First-principles data

Compound	Symmetry	System	Functional	Remark	Result	measured
SrGeSO$_{6}$	P312	-	DD-r2SCANH	-	calculated minimum direct band gap 7.599 eV	-
Al$_{2}$CO	P$\bar{4}$m2	-	HSE	-	calculated minimum direct band gap 2.308 eV	-
wurtzite InSb	P63mc	+4.5% shear strain between [0001] and [1-100]	HSE	doubtful: the gap is so narrow that the bands may be crossed or inverted	calculated minimum direct band gap 0.171 eV	unstrained InSb (cubic, F-43m): band gap 0.18 eV (300 K)
Zn$_{2}$ScSbO$_{6}$	R3	-	r2SCAN+D3(BJ)-ATM	-	calculated minimum direct band gap 3.392 eV	-
IrSF	P3m1	at 6 GPa	vdW-DF-C09	-	calculated minimum direct band gap 1.863 eV	-
CdCuAgGeS$_{4}$	I$\bar{4}$	-	HSE	-	calculated minimum direct band gap 1.506 eV	-
CdNaCsTe$_{2}$	I$\bar{4}$m2	-	BLYP	-	calculated minimum direct band gap 1.037 eV	-
In$_{3}$P$_{2}$Bi	I$\bar{4}$m2	-	PBE0	-	calculated minimum direct band gap 0.256 eV	-
ZnCaOS	P6$_{3}$mc	-1.5% strain applied along the [11$\bar{2}$0] axis	SCAN0	-	calculated minimum direct band gap 5.028 eV	unstrained ZnCaOS (P63mc): band gap 3.7 eV (experimental value quoted from Sambrook et al. 2007)
Zr$_{2}$Hf$_{3}$S$_{6}$Se$_{4}$	P3m1	at 0.5 GPa	rVV10	-	calculated minimum direct band gap 0.632 eV	-
In₃GaAlP₅	Cm, No. 8	at p = 6 GPa	r²SCAN	-	calculated minimum direct band gap 2.002 eV	-
RbAuICl	R3m	-	DD-RSH-CAM	-	calculated minimum direct band gap 6.707 eV	-
MgCaLi$_{2}$Br$_{4}$Cl$_{2}$	P1	+1% strain applied along the [010] axis	M11	-	calculated minimum direct band gap 10.64 eV	-
ScPO4	Cmmm	on the lattice of ScSbO4	QSGW	-	calculated minimum direct band gap 2.933 eV	-
HgTl$_{2}$SiSe$_{4}$	I$\bar{4}$2m	[110]–[001] shear strain: +3.6%	LDA	-	calculated minimum direct band gap 0.450 eV	-
Cs$_{6}$OPo$_{2}$	P$\bar{3}$m1	-	DD-PBE0	-	calculated minimum direct band gap 2.776 eV	-
ZnCu$_{2}$I$_{4}$	I$\bar{4}$2m	-1% strain applied along the [100] axis	evGW@r2SCAN	-	calculated minimum direct band gap 3.453 eV	ZnCu2I4 (I-42m): band gap 3.1 eV (film, optical absorption)
Mg$_{2}$KRbAs$_{2}$	P4mm	-	HLE17	-	calculated minimum direct band gap 1.926 eV	-
NaHSe	Ama2	-	RS-DDH	-	calculated minimum direct band gap 4.990 eV	-
AlGaScN$_{3}$	Imm2	-	revPBE0	-	calculated minimum direct band gap 4.133 eV	-
In₂AlGaS₄	Cm, monoclinic	(010) in-plane biaxial strain of +1%, no out-of-plane cell relaxation	DD-r2SCANH	-	calculated minimum direct band gap 2.428 eV	-
FeAgO$_{2}$	I$\bar{4}$2d	-	HSE	-	calculated minimum direct band gap 2.370 eV; max. atomic spin moment m$_{s}$ 3.897 μ_B	FeAgO2 (3-layer polytype, R-3m): optical gap 1.82 eV (powder, diffuse reflectance)
Cd$_{4}$MgSe$_{2}$Te$_{3}$	R3m	at 4 GPa	r2SCAN+rVV10	-	calculated minimum direct band gap 0.895 eV	-
InAl$_{4}$NPAs$_{3}$	Cm	-	HSE	-	calculated minimum direct band gap 1.464 eV; directionally averaged hole effective mass (harmonic mean) 0.387 m0	-